We ran PBE+U on HCrO2 in I4/m and found that its magnetic moment is 0.75 μB per atom. We ran revTPSS on CaCu5-type LaNi5 in P6/mmm and found that its magnetic moment is 0.25 μB per atom. When Ru4Co in R-3m (+2.4% biaxial strain in the (0001) plane) is calculated with GGA-PBEsol, the magnetic moment is 0.32 μB per atom. In the lab, MgNiFe4O8 (alloy, Fd-3m) shows a saturation moment per atom of 0.2132 μB (nanostructure, 5 K, SQUID saturation magnetization). We ran SCAN on MgNiFe4O8 in R3m (at 3 GPa) and found that its magnetic moment is 0.86 μB per atom. We ran PBE+U on Eu2Y6Ir5C12 in C2/m and found that its magnetic moment is 0.56 μB per atom. When MnFe in Pm-3m is calculated with GGA-PBEsol, the magnetic moment is 1.56 μB per atom. We ran LDA (VWN) on VPtS4 in P2/m and found that its magnetic moment is 0.18 μB per atom. We ran LDA on NbCo in P-6m2 and found that its magnetic moment is 0.17 μB per atom. We ran PBE+U on CsTlCoO2 in Cccm and found that its magnetic moment is 0.00 μB per atom. When Nb4FeSi in P4/mcc is calculated with GGA-PBE, the magnetic moment is 0.00 μB per atom. When MnFePtCo in Pmmm is calculated with GGA-PBEsol, the magnetic moment is 0.00 μB per atom. When cubic BaCrO3 is calculated with r²SCAN (remark: not the ground state), the magnetic moment is 0.40 μB per atom. We ran SCAN on Sr2TiFeO6 in Fm-3m (+1.5% uniaxial strain along [110]) (remark: doubtful: the run may have ended in a false, metastable or unconverged electronic or spin state) and found that its magnetic moment is 0.20 μB per atom. When ReMn5Pt2 in P4/mmm is calculated with GGA-PBE, the magnetic moment is 0.39 μB per atom. We ran GGA-PBEsol on SrAgMnAs2 in I-4m2 (cell parameters taken from SrCuMnAs2) and found that its magnetic moment is 0.77 μB per atom. When AuCrO2 in C2/m is calculated with RPBE, the magnetic moment is 0.00 μB per atom. We ran GGA-PBE on MnRuCo2Pt2Ni2 in P4/mmm (under biaxial strain of -3.6% in the (001) plane, other dimensions fixed) and found that its magnetic moment is 1.02 μB per atom. We ran GGA-PBEsol on a sheet of VSSe and found that its magnetic moment is 0.11 μB per atom. When VRuSi in P-62m is calculated with PW91, the magnetic moment is 0.19 μB per atom. In experiments on unstrained Ni (Fm-3m), the saturation moment per atom is 0.6 μB (bulk). We ran GGA-PBE on Ni ([110]–[001] shear strain: +0.75%) and found that its magnetic moment is 0.62 μB per atom. When VSn2NbTe8 in P2/m is calculated with LDA, the magnetic moment is 0.13 μB per atom. We ran GGA-PBE on MnS in R-3m (under biaxial strain of +1.6% in the (0001) plane, other dimensions fixed) and found that its magnetic moment is 0.00 μB per atom. When V8RuSn4Si2 in I-42m is calculated with GGA-PBE, the magnetic moment is 0.00 μB per atom. Experiment gives YCo4B (P6/mmm) a saturation moment per atom of 0.47 μB (4.2 K, magnetization isotherms up to 9 T). We ran GGA-PBEsol on YCo4B in P6/mmm and found that its magnetic moment is 0.58 μB per atom.